Crystal	Symmetry	Case	Functional	Remark	Result	experiment
LiPtIn2	Fm-3m	-	r2SCAN+rVV10	-	cell volume per atom 17 Å³/atom	-
V3ZnB8	P6/mmm	-	r2SCAN	-	ΔHf -0.5 eV/atom	-
Sb2O3Cl3	R32	-	r2SCAN+rVV10	-	magnetic moment 0.0 μB per atom	-
NaAu	Fm-3m	-	HSE06	-	ΔHf -0.1 eV/atom	-
Sc2AsSe	P63/mmc	-	r2SCAN	-	elastic shear modulus 59 GPa; Young's modulus (Y) 145 GPa	-
Cs2BiVO6	P21/m	-	r2SCAN	-	ΔHf -1.8 eV/atom	-
BeGaBO4	R-3	-	r2SCAN, at 300 K with vibrations	-	phonon-corrected volume V at 300 K from the r2SCAN meta-GGA 9.03 Å³/atom	-
Lu2Cu6ScIn3O12	P-31m	-	r2SCANh	-	calculated Eg (with SOC) 1.79 eV; mass density 6.63 g/cm3; energy relative to competing phases 13 meV/atom	-
MnPtAl	P63/mmc	-	r2SCAN	-	ΔHf -0.8 eV/atom	-
Rb2NaSbSeS3	Cm	-	DD-r2SCANH with spin-orbit coupling	-	calculated VBM–CBM gap 4.0 eV	-
LiPbZrVO6	R3	-	r2SCAN	-	magnetic moment 0.0 μB per atom	-
KVWO6	Pna21	-	DD-r2SCANH with spin-orbit coupling	-	calculated VBM–CBM gap 4.4 eV	-
Na3ScF6	Ia-3	-	HSE06	-	cell volume per atom 14 Å³/atom	Na3ScF6 (P21/c): volume 13.20 Å³/atom (diffraction)
Re4Os4Ge3Si10	C2/c	-	r2SCAN	-	ΔHf -0.3 eV/atom	-
SrErAl3SiO3N4	P63mc	-	r2SCAN	-	incompressibility 169 GPa	-
AlBO3	P6322	-	r2SCAN	-	incompressibility 218 GPa	AlBO3 (R-3c): bulk modulus 207.2 GPa (synchrotron powder XRD in a diamond anvil cell at room temperature)
NaSc(TeO3)2	R3	-	HSE06+D3	-	cell volume per atom 15 Å³/atom	-
Ba4ZnMo3O12	Im-3m	-	r2SCAN	the magnetic order is undecided	magnetic moment 0.1 μB per atom	-
ReOsAl	I4mm	-	r2SCAN	-	magnetic moment 0.0 μB per atom	-
spinel MnFe2O4	-	temperature: 300, grain: 50	Boltzmann equation in r2SCAN+U	-	average frequency-normalised phonon broadening at 300 K from r2SCAN+U Boltzmann transport calculations 1.95 %; off-diagonal share of the phonon thermal conductivity at 300 K in an r2SCAN+U BTE calculation 3.01 %	-
Cr4Al	R-3m	temperature: 300	r2SCAN	without scattering by spins	r2SCAN-BTE phonon thermal conductivity at 300 K, maximised over all directions 51.23 W/(m·K); r2SCAN-BTE orientationally averaged lattice thermal conductivity at 300 K in the isotopically pure limit 58.16 W/(m·K); BTE-calculated LTC along the a axis at 300 K using r2SCAN 51.23 W/(m·K); κL along b at 300 K (r2SCAN, phonon BTE) 51.23 W/(m·K); κL along c at 300 K (r2SCAN-BTE) 48.74 W/(m·K)	-
Ge2Si5As	P-3m1	-	r2SCAN+D4	-	elastic shear modulus 44 GPa; Young's modulus (Y) 105 GPa	-
BaAu2	P6/mmm	(20-21) slab	r2SCAN+rVV10	-	WF 3.2 eV	-
In2TaSe2	R3m	-	r2SCAN	-	magnetic moment 0.0 μB per atom	-